AlB5P6 (No. 38)
functional: PBE+D3(BJ)
volume: 16.3 Å³ per atom

rutile titanium(IV) oxide
functional: r2SCAN
volume: 10.4 Å³ per atom
measured: volume = 10.38 Å³/atom (diffraction)

PbCd3Te4 (No. 160)
functional: SevenNet-0 (machine-learned potential)
volume: 38.8 Å³ per atom

InB5N6 (No. 8)
functional: rev-vdW-DF2
volume: 8.9 Å³ per atom

RuCo (No. 166)
functional: PBEsol
volume: 11.9 Å³ per atom

tetragonal WSi2 (I4/mmm)
functional: optB88-vdW
volume: 14.0 Å³ per atom
measured: volume = 13.48 Å³/atom (diffraction)

ordered ZnS0.8Se0.2 (No. 119)
functional: PBEsol+D3(BJ)
volume: 19.7 Å³ per atom

FeMo7 (No. 229)
functional: PBEsol
volume: 14.8 Å³ per atom

Sr2HfNbO6 (No. 123)
functional: PBEsol
volume: 13.4 Å³ per atom

W2RuIrO8 (No. 35)
functional: AM05
volume: 10.9 Å³ per atom

KPtS6I (No. 149), +0.75% equibiaxial strain in (10-10)
functional: PBEsol
volume: 27.1 Å³ per atom

InAl2Sb3 (No. 156)
functional: PET-OMAD-S (machine-learned potential)
volume: 30.8 Å³ per atom

ordered BaZr0.5Ti0.5O3 (No. 123), uniaxial [110] strain of -1.5%
functional: rigid-ion Morse (force field)
volume: 13.8 Å³ per atom

zinc-blende SiGe (F-43m)
functional: PBE
volume: 21.9 Å³ per atom

HfSnTe2Se2 (No. 5), uniaxial [100] strain of +1.5%
functional: PET-MAD-S 1.6+D3(BJ) (machine-learned potential)
volume: 34.9 Å³ per atom

face-centered cubic gold, -0.75% equibiaxial strain in (001)
functional: PBEsol
volume: 17.0 Å³ per atom
measured: unstrained Au (Fm-3m): volume = 16.96 Å³/atom (diffraction)